Simulation summary

LaCu3Al2 (space group P6/mmm, No. 191)
functional: PBEsol
bulk modulus B: 100 GPa

L12 TiPt3 (space group Pm-3m), +2% uniaxial strain along [111]
functional: r²SCAN
average volume per atom: 15.2 Å³/atom
measured: unstrained TiPt3 (Pm-3m): volume = 14.80 Å³/atom (diffraction)

V6PtGa (space group Pm-3, No. 200)
functional: r2SCAN+SOC
heat of formation: -0.38 eV per atom

Zn2Ni3Si (space group R-3m, No. 166)
functional: r²SCAN
calculated VBM–CBM gap: 0.00 eV